Within r²SCAN, PdBe16Sn8Ge7As32 (P2) is found to have a computed band gap of 0.00 eV.
Within r²SCAN, orthorhombic FeTaSi (112) (Pnma) is found to have a surface energy of 2.40 J/m2.
The (201) surface of Fe11Co5 (P4/mmm) was studied in r²SCAN, where its surface energy equals 2.84 J/m2.
Within r²SCAN, orthorhombic RhTiAs (013) (Pnma) is found to have a work function of 4.19 eV.
Within r²SCAN, Pd2SbTe (P-6m2) is found to have a bulk modulus of 109 GPa.
Within a hybrid's calculation of manganese's light (HSE06 ΔSCF on r2SCAN+U's structure, scaled to measurement), cubic CdSr₂TeO₆ (Fm3̄m) is found to have an energy of Mn²⁺'s emission of 2.239 eV.
hexagonal VTiB₄ (P6/mmm) was studied in r²SCAN, where its bulk modulus equals 277 GPa.
Within HSE, CaFeReO6 (Pc) is found to have a volume of 12.0 Å³/atom.
Within r2SCAN+U, triclinic MoSr₂O₅ (P1) is found to have a volume of 16.4 Å³/atom.
rhombohedral Ni₆MgSi₄ (022̄1) (R3̄m) (without spin polarization) was studied in r²SCAN, where its work function equals 4.53 eV.
orthorhombic silver thioarsenate (Ag₃AsS₄) (Pmn2₁) was studied in HSE06 with spin-orbit coupling where it matters, averaged at 300 K, over all directions, where its mean hole mass in HSE06 equals 1.60 mₑ.
Within r2SCAN+rVV10, tetragonal BiCu₂RaSb (P4/nmm) is found to have a shear modulus of 28 GPa and a Young's modulus of 73 GPa.
Measurements on PbPdCa (P-62m) find a volume of 23.00 Å³/atom (diffraction). orthorhombic PbPdCa (Pnma) was studied in r²SCAN, where its volume equals 23.8 Å³/atom.
Within r2SCAN+rVV10, tetragonal copper gallium diselenide (CuGaSe₂) (P4̄m2) is found to have a shear modulus of 31 GPa and a Young's modulus of 82 GPa.
Within derived from HSE06, and from the study of self-trapping (r2SCAN, with the carrier's self-interaction removed), monoclinic potassium tetraamidozincate (K₂Zn(NH₂)₄) (P2₁/c) is found to have a computed band gap less the depth of the self-trapped hole's level of 1.96 eV.
indium vanadate-I was studied in HSE, where its electronic permittivity equals 3.63, its lowest optical vibration at Γ equals 48 cm⁻¹ and its highest vibration at Γ, with the longitudinal shift equals 1084 cm⁻¹.